DFT results

Q: What does MACE-MPA-0 (machine-learned potential) give for Sr2HfZrO6 (P21/c)?
A: The incompressibility is 152 GPa.

Task: estimate the LDA result for ordered In0.5Ga0.5Se0.5Te0.5 (R3m).
Answer: incompressibility 29 GPa

Q: What does SevenNet-0 (machine-learned potential) give for ordered Zn0.5Cd0.5SiBi2 (I-4)?
A: The incompressibility is 35 GPa.

Task: estimate the PBE+D3 result for Ga4As3P (P-43m).
Answer: incompressibility 73 GPa

Q: What does SevenNet-0 (machine-learned potential) give for B3 ZnO?
A: The incompressibility is 129 GPa.
Measurements on ZnO (P63mc) find a bulk modulus of 143 GPa.

Task: estimate the SevenNet-0 (machine-learned potential) result for IrNiSi2 (Pmm2).
Answer: incompressibility 230 GPa

Task: estimate the SevenNet-0 (machine-learned potential) result for FeCoPtNi (Pmmm).
Answer: incompressibility 110 GPa

Task: estimate the SevenNet-0 (machine-learned potential) result for Pb4SnSe4Te (R3m).
Answer: incompressibility 40 GPa

Q: What does GFN1-xTB (tight binding) give for ordered Al0.5Ga0.5As (Cm)?
A: The incompressibility is 61 GPa.

Task: estimate the SevenNet-l3i5 (machine-learned potential) result for IrNiGe2 (Pmn21).
Answer: incompressibility 152 GPa

Task: estimate the Stillinger-Weber (force field) result for Zn5S4Te (I-4m2).
Answer: incompressibility 88 GPa

Q: What does PET-OMat-S (machine-learned potential) give for Mn9Cu3CN2 (P-3m1)?
A: The incompressibility is 62 GPa.

Q: What does PBE give for ordered Si0.5Ge0.5 (Pmma)?
A: The incompressibility is 74 GPa.

Task: estimate the PET-OMat-S (machine-learned potential) result for ScMn2S3 (Immm).
Answer: incompressibility 82 GPa

Task: estimate the PET-OMAD-S (machine-learned potential) result for ZrTa3Si2Ge2 (Fmmm).
Answer: incompressibility 164 GPa

Q: What does PBEsol give for ordered Hf0.25Zr0.75 (P-6m2)?
A: The incompressibility is 102 GPa.